First-principles data

With HSE, we obtain for 3R-copper gallium oxide (under an applied pressure of 7.5 GPa) a calculated Eg of 2.64 eV. Experiment gives CuGaO2 (R-3m) at ambient pressure a band gap of 2.55 eV (powder, optical absorption).
Calculations on the Ti-Pt-Ag compound TiPtAg in I4mm, #107 with BLYP (remark: doubtful: it includes the strain energy of another functional's geometry) yield a heat of formation of -0.49 eV/atom.
With DFT-LDA, we obtain for phosphorus trifluoride in Ama2, #40 a calculated Eg of 5.46 eV.
With r²SCAN, we obtain for C40 NbSi2 in P6422 (remark: without LO-TO splitting) a highest Γ-point phonon frequency of 397 cm⁻¹.
Calculations on BaMgAuAg in R3m with DFT-LDA yield a mean density of states in a window of roughly ±0.2 eV centred on EF of 0.496 states/eV per atom and a mean carrier speed at the Fermi energy of 5.838 10⁵ m/s.
With GGA-PBEsol, we obtain for the lanthanum iridium hydride LaIrH6 in R-3m, #166 a lowest zone-centre optic mode frequency (negative when imaginary) of 72.43 cm⁻¹, an average electronic part of the relative permittivity of 7.382, a directionally averaged long-wavelength refractive index of 2.717 and a ne − no of 0.002.
With r²SCAN, we obtain for the lanthanum gallium silicide La4Ga3Si5 in Cm, #8 (lattice fixed to that of Sc4Ga3Si5) a lowest zone-centre optic mode frequency (negative when imaginary) of -59.27 cm⁻¹.
With vdW-DF, we obtain for the magnesium cadmium telluride MgCd3Te4 in Amm2, #38 a mean atomic volume of 37.1 Å^3/atom.
With r²SCAN, we obtain for A-type lanthanum oxide (+3.6% [0001]/[11-20] shear strain) a calculated Eg of 4.21 eV. In experiments on unstrained La2O3 (hexagonal, P-3m1), the band gap is 5.8 eV.
With r²SCAN, we obtain for the strontium calcium silver phosphide SrCaAg2P2 in P-3m1, #164 a lowest zone-centre optic mode frequency (negative when imaginary) of 77.71 cm⁻¹, a lattice thermal conductivity (κxx + κyy + κzz)/3 at room temperature of 3.049 W/(m K), a κph(300 K) perpendicular to the c axis of 3.471 W/(m K), a c-axis lattice thermal conductivity at room temperature of 2.204 W/(m K) and a direction-averaged lattice contribution to the thermal conductivity at room temperature with every element isotopically pure of 3.070 W/(m K).
Calculations on the cadmium zinc oxide Cd3Zn4O7 in R3m, #160 with GGA-PBEsol yield a Voigt–Reuss–Hill shear modulus of 24.29 GPa, a Hill Young's modulus EH of 68.30 GPa, a stiffness matrix element C11 of 156.9 GPa, a stiffness matrix element C12 of 93.35 GPa, a stiffness matrix element C13 of 95.01 GPa and a stiffness matrix element C33 of 220.0 GPa.
With GGA-PBEsol, we obtain for the barium lutetium arsenide BaLu2As2 in I4/mmm, #139 (remark: without LO-TO splitting) a highest Γ-point phonon frequency of 180 cm⁻¹.
With r²SCAN, we obtain for the Hf-Ti-Pd-W compound HfTiPd2W2 in Imm2, #44 (+2.25% axial strain in the [010] direction) a lowest zone-centre optic mode frequency (negative when imaginary) of -39.58 cm⁻¹.
Calculations on the copper indium gallium sulfide Cu2InGaS4 in I-4, #82 (+3.6% [001]/[110] shear strain) with HISS (remark: without LO-TO splitting) yield a highest Γ-point phonon frequency of 367 cm⁻¹.
With r²SCAN, we obtain for the cesium thallium oxide CsTlO2 in R-3m, #166 a mean atomic volume of 18.3 Å^3/atom.
Calculations on the Pt-Cu-Ag compound PtCuAg2 in P4mm, #99 with r2SCAN+SOC yield a heat of formation of -0.03 eV/atom.
With GGA-PBEsol, we obtain for the potassium palladium sulfide K2PdS2 in Immm, #71 a mean atomic volume of 23.4 Å^3/atom.
With GGA-PBEsol, we obtain for wurtzite zinc selenide in P63mc, #186 a Voigt–Reuss–Hill shear modulus of 28.11 GPa, a Hill Young's modulus EH of 73.79 GPa, a stiffness matrix element C11 of 105.8 GPa, a stiffness matrix element C12 of 50.57 GPa and a stiffness matrix element C13 of 38.27 GPa. Measurements on ZnSe (F-43m) find a shear modulus of 29.1 GPa and a Young's modulus of 71 GPa (polycrystal).
With GGA-PBEsol, we obtain for the Zr-Cd-Ga compound ZrCdGa2 in P4/mmm, #123 a lowest zone-centre optic mode frequency (negative when imaginary) of 112.4 cm⁻¹.
With TM, we obtain for the barium tungsten arsenide BaWAs3 in C2/m, #12 (under an applied pressure of 1.5 GPa) a mean density of states in a window of roughly ±0.2 eV centred on EF of 0.372 states/eV per atom.
Calculations on the Ta-Ir-Rh-Zn compound TaIrRhZn in I-4m2, #119 (+1.5% axial strain in the [001] direction) with GGA-PBEsol yield a mean density of states in a window of roughly ±0.2 eV centred on EF of 0.318 states/eV per atom, a mean carrier speed at the Fermi energy of 6.985 10⁵ m/s, a strain energy of 1.812 meV/atom and a σ (uniaxial, tension positive) of 2.474 GPa.
With r²SCAN, we obtain for the yttrium bismuth oxide YBiO3 in R-3, #148 a lowest zone-centre optic mode frequency (negative when imaginary) of 107.3 cm⁻¹, a lattice thermal conductivity (κxx + κyy + κzz)/3 at room temperature of 3.237 W/(m K), a κph(300 K) perpendicular to the c axis of 3.324 W/(m K), a c-axis lattice thermal conductivity at room temperature of 3.062 W/(m K) and a direction-averaged lattice contribution to the thermal conductivity at room temperature with every element isotopically pure of 3.237 W/(m K).
Calculations on the zinc carbide Zn2C in P63/mmc, #194 with GGA-PBEsol yield a mean atomic volume of 13.7 Å^3/atom.
With PET-MAD-S 1.6 (machine-learned potential), we obtain for the Nb-Mo-Pt-Cu compound NbMo5PtCu in Pmm2, #25 a heat of formation of -0.03 eV/atom.